With r²SCAN+D4, we obtain for CrB-type ZrNi a formation energy of -0.44 eV per atom. In experiments on ZrNi (Cmcm), the formation enthalpy is -101 kJ/mol, or -0.5234 eV/atom (298 K, direct synthesis calorimetry). With DFT (PBE), we obtain for rock-salt HfC in Fm-3m an isotropic shear modulus of 182 GPa, an isotropic Young's modulus of 433 GPa, an isotropic Poisson's ratio of 0.192, an elastic constant C11 of 499 GPa, an elastic constant C12 of 102 GPa and an elastic constant C13 of 102 GPa. In experiments on it, the shear modulus is 179 GPa (rock salt), the Young's modulus is 400 GPa (293 K), the Poisson's ratio is 0.18 (cubic), the C11 is 500 GPa (B1 NaCl, 298 K) and the C12 is 114 GPa (B1 NaCl, 298 K). Calculations on hexagonal perovskite Ba5Ta4O15 with PBE+D3 (remark: of the electrons alone, at long wavelengths) yield a refractive index of 2.18 and a birefringence of 0.116. With r²SCAN+D3, we obtain for sodium trititanate in P2_1/m (remark: the highest of several in any direction) a LO phonon at Γ of 966 cm⁻¹. With RPBE, we obtain for cubic perovskite BZO a bulk modulus of 139 GPa. Calculations on δ3-molybdenum mononitride with optB88-vdW yield a volume of 10.2 Å³ per atom. In experiments on MoN (P63mc), the volume is 10.01 Å³/atom (diffraction). Calculations on wurtz-stannite AgCd2GaS4 with HSEsol yield a theoretical least direct gap of 2.16 eV. When AgCd2GaS4 (Pmn21) is measured, the band gap is 2.28 eV (single crystal, 297 K, optical absorption edge). With optB86b-vdW, we obtain for alane in R-3c a theoretical band gap of 2.47 eV. When it is measured, the optical gap is 3.72 eV (powder, UV-vis diffuse reflectance absorption edge).